DFT results

* intermetallic Nb<sub>2</sub>W<sub>3</sub>Mo<sub>4</sub> [P-3m1, trigonal], (0001) plane strained biaxially by +0.5%: HSE06 mean density of states in a window of roughly ±0.2 eV centred on E<sub>F</sub> 0.317 states/eV per atom, energy relative to the unstrained structure 1.015 meV per atom, average in-plane normal stress (+ tensile, − compressive) 2.137 GPa
* intermetallic TaIrCo<sub>4</sub> [F-43m, cubic]: TM mean density of states in a window of roughly ±0.2 eV centred on E<sub>F</sub> 1.346 states/eV per atom, spin polarization near the Fermi level -60.71 %, maximum spin magnetic moment on a single atom 1.500 μB
* tantalum vanadium boride (TaVB<sub>4</sub>) [P6/mmm, hexagonal]: AM05 mean density of states in a window of roughly ±0.2 eV centred on E<sub>F</sub> 0.395 states/eV per atom
* silver bismuth sulfide (Ag<sub>3</sub>BiS<sub>4</sub>) [I-42m, tetragonal]: BEEF-vdW mean density of states in a window of roughly ±0.2 eV centred on E<sub>F</sub> 0.557 states/eV per atom
* intermetallic BaSrIrGa [R3m, rhombohedral]: vdW-DF3-opt1 mean density of states in a window of roughly ±0.2 eV centred on E<sub>F</sub> 0.813 states/eV per atom, mean Fermi velocity ⟨v<sub>F</sub>⟩ 2.630 10⁵ m/s
* Ni<sub>5</sub>PTe<sub>2</sub> [I4/mmm, tetragonal]: rVV10 mean density of states in a window of roughly ±0.2 eV centred on E<sub>F</sub> 0.680 states/eV per atom, Voigt–Reuss–Hill shear modulus 21.59 GPa, Hill-averaged Young's modulus 56.18 GPa, elastic constant C<sub>11</sub> 129.6 GPa, elastic constant C<sub>12</sub> -11.09 GPa, elastic constant C<sub>13</sub> 34.22 GPa
* cubic Laves phase TaCr<sub>2</sub>: HSE06 mean density of states in a window of roughly ±0.2 eV centred on E<sub>F</sub> 0.501 states/eV per atom
* calcium lanthanum platinum nitride (CaLa<sub>2</sub>PtN) [P4/mmm, tetragonal]: HSE06 mean density of states in a window of roughly ±0.2 eV centred on E<sub>F</sub> 0.711 states/eV per atom
* intermetallic Ag<sub>2</sub>Al<sub>3</sub> [I4/mmm, tetragonal], constrained to the Ru<sub>2</sub>Al<sub>3</sub> lattice: HSE06 mean density of states in a window of roughly ±0.2 eV centred on E<sub>F</sub> 0.351 states/eV per atom
* tantalum titanium aluminum boride (TaTi<sub>2</sub>AlB) [P4/mmm, tetragonal]: LDA mean density of states in a window of roughly ±0.2 eV centred on E<sub>F</sub> 0.581 states/eV per atom, Voigt–Reuss–Hill shear modulus 93.80 GPa, Hill-averaged Young's modulus 235.9 GPa, elastic constant C<sub>11</sub> 332.9 GPa, elastic constant C<sub>12</sub> 54.70 GPa, elastic constant C<sub>13</sub> 76.22 GPa
* V2S3 [R-3c], at 2 GPa: GAM mean density of states in a window of roughly ±0.2 eV centred on E<sub>F</sub> 0.873 states/eV per atom
* intermetallic MgHfAg<sub>4</sub> [Cmmm, orthorhombic], external pressure of 3 GPa: HSE06 mean density of states in a window of roughly ±0.2 eV centred on E<sub>F</sub> 0.323 states/eV per atom
* WNb<sub>2</sub>CN<sub>2</sub> [Amm2, orthorhombic]: PBEsol mean density of states in a window of roughly ±0.2 eV centred on E<sub>F</sub> 0.127 states/eV per atom, Voigt–Reuss–Hill shear modulus 243.2 GPa, Hill-averaged Young's modulus 594.5 GPa, ħω_p (directional average) 1.730 eV, direction-averaged ρλ 52.51 10⁻¹⁶ Ω m², Hill-averaged Poisson ratio 0.222
* IrPtAl2 [P4/mmm]: r²SCAN mean density of states in a window of roughly ±0.2 eV centred on E<sub>F</sub> 0.194 states/eV per atom, mean Fermi velocity ⟨v<sub>F</sub>⟩ 10.87 10⁵ m/s
* Hf<sub>3</sub>TiCN<sub>3</sub> [Amm2, orthorhombic]: PBEsol mean density of states in a window of roughly ±0.2 eV centred on E<sub>F</sub> 0.297 states/eV per atom
* intermetallic RhPdZnGa [P4mm, tetragonal]: PBEsol mean density of states in a window of roughly ±0.2 eV centred on E<sub>F</sub> 0.326 states/eV per atom, mean Fermi velocity ⟨v<sub>F</sub>⟩ 5.842 10⁵ m/s, Voigt–Reuss–Hill shear modulus 53.07 GPa, Hill-averaged Young's modulus 145.5 GPa, elastic constant C<sub>11</sub> 216.7 GPa, elastic constant C<sub>12</sub> 181.4 GPa
* Mo<sub>4</sub>SiC<sub>2</sub>P [P-6m2, hexagonal]: AM05 mean density of states in a window of roughly ±0.2 eV centred on E<sub>F</sub> 0.612 states/eV per atom
* anti-CdI2-type dititanium monoxide, shear strain of +4.5% between the [11-20] and [1-100] directions: BEEF-vdW mean density of states in a window of roughly ±0.2 eV centred on E<sub>F</sub> 0.358 states/eV per atom, mean Fermi velocity ⟨v<sub>F</sub>⟩ 3.662 10⁵ m/s, energy relative to the unstrained structure 8.961 meV per atom, τ 5.161 GPa
* intermetallic Pt<sub>2</sub>CuAl<sub>4</sub> [P4/mmm, tetragonal]: PBEsol+SOC mean density of states in a window of roughly ±0.2 eV centred on E<sub>F</sub> 0.301 states/eV per atom
* TaCuGeSi [P4/nmm, tetragonal]: HSEsol mean density of states in a window of roughly ±0.2 eV centred on E<sub>F</sub> 0.182 states/eV per atom
* titanium tantalum oxide (Ti<sub>3</sub>TaO) [Pm-3m, cubic]: HSE06 mean density of states in a window of roughly ±0.2 eV centred on E<sub>F</sub> 0.321 states/eV per atom, Voigt–Reuss–Hill shear modulus 95.14 GPa, Hill-averaged Young's modulus 244.6 GPa, elastic constant C<sub>11</sub> 259.0 GPa, elastic constant C<sub>12</sub> 155.7 GPa, elastic constant C<sub>44</sub> 143.1 GPa
* ScZr3N4 [Pm-3m]: r²SCAN mean density of states in a window of roughly ±0.2 eV centred on E<sub>F</sub> 0.284 states/eV per atom
* intermetallic YTiPt [P4/nmm, tetragonal]: LDA mean density of states in a window of roughly ±0.2 eV centred on E<sub>F</sub> 0.996 states/eV per atom
* TaZr<sub>2</sub>CN<sub>2</sub> [I4mm, tetragonal]: PBEsol mean density of states in a window of roughly ±0.2 eV centred on E<sub>F</sub> 0.285 states/eV per atom, Voigt–Reuss–Hill shear modulus 170.5 GPa, Hill-averaged Young's modulus 425.5 GPa, elastic constant C<sub>11</sub> 493.6 GPa, elastic constant C<sub>12</sub> 242.8 GPa, elastic constant C<sub>13</sub> 110.7 GPa
* yttrium iridium silicide (Y<sub>2</sub>IrSi) [Amm2, orthorhombic]: rev-vdW-DF2 mean density of states in a window of roughly ±0.2 eV centred on E<sub>F</sub> 0.664 states/eV per atom, mean Fermi velocity ⟨v<sub>F</sub>⟩ 3.214 10⁵ m/s
* Ti6Ga2C [P4/mmm], -1% uniaxial strain along [001]: LAK mean density of states in a window of roughly ±0.2 eV centred on E<sub>F</sub> 0.932 states/eV per atom
* Sc<sub>3</sub>AsS<sub>2</sub> [P-3m1, trigonal]: rev-vdW-DF2 mean density of states in a window of roughly ±0.2 eV centred on E<sub>F</sub> 0.448 states/eV per atom
* Fe3Ge [Fm-3m], +3% biaxial strain in the (110) plane: r2SCAN+SOC mean density of states in a window of roughly ±0.2 eV centred on E<sub>F</sub> 0.686 states/eV per atom, maximum spin magnetic moment on a single atom 2.715 μB, maximum absolute m<sub>orb</sub> over all atomic sites 0.067 μB; vs experimental value: unstrained Fe3Ge (Pm-3m): ordered moment = 2.2 μB (for Fe, by magnetisation measurements)
* indium aluminum phosphide (InAl<sub>2</sub>P<sub>3</sub>) [Immm, orthorhombic]: HSE06 mean density of states in a window of roughly ±0.2 eV centred on E<sub>F</sub> 0.339 states/eV per atom
* intermetallic LaPd<sub>2</sub>Ga<sub>3</sub> [P6/mmm, hexagonal], constrained to the LaCu<sub>2</sub>Ga<sub>3</sub> lattice: PBEsol mean density of states in a window of roughly ±0.2 eV centred on E<sub>F</sub> 0.454 states/eV per atom, ħω_p (directional average) 5.946 eV, free-carrier plasma energy in the ab plane 6.194 eV, c-axis unscreened plasma energy 5.416 eV, direction-averaged ρλ 10.57 10⁻¹⁶ Ω m², ρ<sub>0λ</sub> within the basal plane 9.612 10⁻¹⁶ Ω m²
* Mo2C [Pnnm], on the lattice of Nb2C: r²SCAN mean density of states in a window of roughly ±0.2 eV centred on E<sub>F</sub> 0.625 states/eV per atom, ħω_p (directional average) 5.129 eV, direction-averaged ρλ 9.350 10⁻¹⁶ Ω m²
* tin nickel germanide (SnNi<sub>3</sub>Ge<sub>2</sub>) [P6/mmm, hexagonal]: r²SCAN mean density of states in a window of roughly ±0.2 eV centred on E<sub>F</sub> 0.587 states/eV per atom